DFT results

Cs2S3 [Cmc21] was studied in PBE+D3(BJ), where its effective mass of electrons equals 0.66 mₑ.

face-centered cubic Pt was studied in DFT (LDA), where its density of states within about 0.2 eV of the Fermi energy equals 1.710 states/eV per atom, its avg. Fermi velocity vF equals 4.517 10⁵ m/s, its G_VRH equals 69.69 GPa, its VRH Young's modulus equals 194.6 GPa, its elastic constant C11 equals 387.6 GPa and its elastic constant C12 equals 275.5 GPa. When it is measured, the shear modulus is 60.9 GPa (annealed), the Young's modulus is 173 GPa (fcc), the C11 is 346.7 GPa (cubic, single crystal) and the C12 is 251 GPa (cubic, single crystal, 298 K).

Within DFT-PBEsol, Fe3Se4 [C2/m] ((010)-plane biaxial strain: -1.6%) is found to have a cell length a of 11.70 Å, a unit-cell parameter b of 3.467 Å, a unit-cell parameter c of 5.848 Å, a density ρ of 7.582 g cm⁻³, an average distance from each atom to its closest neighbor of 2.342 Å and a d_min(Se–first shell) of 2.316 Å. Experimentally, Fe3Se4 (C2/m) has b = 3.54 Å (diffraction, on the paper's own axes). Experimentally, unstrained Fe3Se4 (monoclinic, pseudo NiAs type, C2/m) has a density of 6.52 g/cm³ (powder, 293 K, X-ray density from cell, neutron diffraction).

Within DFT-PBE, fluorite-type SrF2 ((001)-plane biaxial strain: +1%) is found to have a cell volume per atom of 16.9 A^3/atom. When unstrained SrF2 (Fm-3m) is measured, the volume is 16.26 Å³/atom (diffraction).

Within DFT-PBEsol, RbLuSe2 [R-3m] (-3% uniaxial strain along [0001]) is found to have a cell volume per atom of 28.4 A^3/atom. In the lab, unstrained RbLuSe2 (R-3m) shows a volume of 29.06 Å³/atom (153 K, diffraction).

NiS3 [Pmmm] was studied in PET-OMat-S (machine-learned potential), where its G_VRH equals 42.31 GPa, its VRH Young's modulus equals 112.6 GPa, its Poisson's ratio (Voigt–Reuss–Hill average) equals 0.330, its isotropic aggregate VP equals 6.141 km/s, its transverse elastic wave velocity in the polycrystal equals 3.090 km/s and its ΘD (elastic) equals 423.0 K.

AlB3N4 [P-4m2] ((110)-plane biaxial strain: +1.5%) was studied in DFT (r2SCAN), where its reciprocal of the direction-averaged inverse hole effective mass equals 0.753 mₑ, its E_strained − E_unstrained equals 6.186 meV atom⁻¹ and its mean in-plane stress (negative in compression) equals 9.745 GPa.

PtLi2O2 [Immm] (using the Li2NiO2 cell parameters) was studied in DFT-PBEsol, where its G_VRH equals 51.93 GPa, its VRH Young's modulus equals 140.4 GPa, its Poisson's ratio (Voigt–Reuss–Hill average) equals 0.352, its isotropic aggregate VP equals 5.099 km/s and its transverse elastic wave velocity in the polycrystal equals 2.437 km/s.

NbHfN2 [P-6m2] was studied in PET-OMat-S (machine-learned potential), where its cell volume per atom equals 11.5 A^3/atom.

Within PBE+D3(BJ), TaBiF8 [Cmmm] is found to have a cell volume per atom of 13.9 A^3/atom.

Within HSE03, marcasite-type OsP2 [Pnnm] (+1.6% uniaxial strain along [010]) is found to have a calculated lowest direct bandgap of 1.762 eV.

Within DFT (LDA), ordered Cs0.5K0.5F [P4/mmm] is found to have a ΔEf of -2.84 eV per atom.

TlZnScC2 [P-4m2] (at p = 5 GPa) was studied in DFT-PBE (remark: doubtful), where its density of states within about 0.2 eV of the Fermi energy equals 0.163 states/eV per atom.

CrZr2CN2 [P-3m1] was studied in DFT-PBE, where its ΔEf equals -1.03 eV per atom.

Within DFT-PBEsol, BiIn2Ag2 [P3m1] is found to have a cell volume per atom of 24.2 A^3/atom.

Within PBE+D3(BJ), In3Se2S [Cm] is found to have a cell volume per atom of 28.3 A^3/atom.

TaKO3 [Pm-3m] ((111) biaxial strain, ε∥ = +2.4%, ε⊥ = 0) was studied in DFT (r2SCAN), where its frequency of the lowest Γ-point optical mode (negative values denote imaginary frequencies) equals -168.5 cm⁻¹.

ZnCdMg2S4 [Pm] was studied in DFT (LDA) (remark: doubtful: it includes the strain energy of another functional's geometry), where its ΔEf equals -1.14 eV per atom.

Within r²SCANh, MnCs2Te2 [Ibam] is found to have a net spin moment of 1.00 Bohr magnetons per atom.

Within SevenNet-0 (machine-learned potential), TaVN2 [P-6] is found to have a frequency of the lowest Γ-point optical mode (negative values denote imaginary frequencies) of 54.25 cm⁻¹.

LiSbSe2 [Cm] ((001)-plane biaxial strain: -1.5%) was studied in DFT (LDA), where its cell volume per atom equals 21.8 A^3/atom.

A 2D form of As4P3I3 (biaxial strain ε∥ = +2%) was studied in DFT (r2SCAN) (remark: doubtful), where its E_vac − E_CBM equals 5.32 eV.

TiZrPb2O6 [Pmm2] ((100) biaxial strain, ε∥ = +1%, ε⊥ = 0) was studied in DFT (LDA), where its E_strained − E_unstrained equals 2.349 meV atom⁻¹ and its mean in-plane stress (negative in compression) equals 2.740 GPa.

ordered SnS0.5Se0.5 [R-3m] ((11-20)-plane biaxial strain: -1.5%) was studied in DFT-PBE, where its calculated band-gap energy equals 0.00 eV.

Within SevenNet-0 (machine-learned potential), InBP2 [P-4m2] ((001) biaxial strain, ε∥ = +3%, ε⊥ = 0) is found to have an E_strained − E_unstrained of 14.83 meV atom⁻¹ and a mean in-plane stress (negative in compression) of 4.604 GPa.

YLaO3 [P3m1] was studied in GW (G₀W₀@PBE), where its calculated band-gap energy equals 5.87 eV.

AlB2-type ZrB2 was studied in rev-vdW-DF2, where its density of states within about 0.2 eV of the Fermi energy equals 0.104 states/eV per atom.

ZrTiVN3 [P3m1] (+1.6% uniaxial strain along [1-100], other dimensions held) was studied in DFT (r2SCAN), where its average distance from each atom to its closest neighbor equals 2.142 Å, its d_min(N–first shell) equals 2.112 Å and its longest N bond length in the first coordination shell equals 2.269 Å.

Within EAM (force field), PdPtNi2 [Pmm2] is found to have a frequency of the lowest Γ-point optical mode (negative values denote imaginary frequencies) of 84.13 cm⁻¹.

Mg6N2PSb [P4/mmm] was studied in DFT-PBEsol, where its bulk modulus K equals 90 GPa.

Within DFT-PBEsol, Sn2N2S [P63/mmc] (remark: without LO-TO splitting) is found to have a highest optical phonon frequency at Γ of 571 cm⁻¹.

Within DFT-PBEsol, NbPbBaKO6 [F-43m] is found to have a density ρ of 6.714 g cm⁻³, an average distance from each atom to its closest neighbor of 2.185 Å, a cell length a of 8.274 Å and a ⟨dNN⟩ (Pb site, 6-fold coordination) of 2.160 Å.